First-principles data

wurtzite zinc monosulfide [P63mc], 2 GPa by PET-OMat-S (machine-learned potential) => directionally averaged lattice thermal conductivity κL at 300 K 37.84 W/mK, lattice thermal conductivity perpendicular to the c axis at 300 K 38.21 W/mK, c-axis component of the lattice thermal conductivity tensor at 300 K 37.10 W/mK, directionally averaged lattice thermal conductivity at 300 K without isotope scattering 42.70 W/mK [observed: ZnS (F-43m) at ambient pressure: thermal conductivity 27 W/(m K) (300 K); ZnS (wurtzite, P63mc) at ambient pressure: thermal conductivity 27 W/(m K) (in the basal plane)]
InV2N [R-3m] by r²SCAN => lowest zone-center optical phonon frequency (negative if imaginary) 101.2 1/cm, basal-plane ρe-ph at 300 K 47.52 micro-ohm cm, c-axis electron-phonon resistivity at 300 K 44.97 micro-ohm cm, electron-phonon interaction constant lambda 0.944, electron mean free path (EMFP) at 300 K 1.975 nm
AuMgBi [P3m1] by LDA => V/N 23 A^3/atom
Zr3HfCN3 [P3m1] by PBEsol => V/N 12 A^3/atom
LuBa2PO6 [Fm-3m], -0.8% (001) biaxial strain by r2SCAN+rVV10+SOC => computed VBM–CBM gap 5.2 eV
Te2SeSO8 [Cm], (010) biaxial strain, ε∥ = +3%, ε⊥ = 0 by HLE16 => mean electronic dielectric constant ε∞ 3.927, orientationally averaged refractive index in the long-wavelength limit 1.982
Li2BeSiSe4 [I-4] by TM => CBM effective mass 0.41 m_e
In3AsS2 [C2/m] by HSE06 => V/N 22 A^3/atom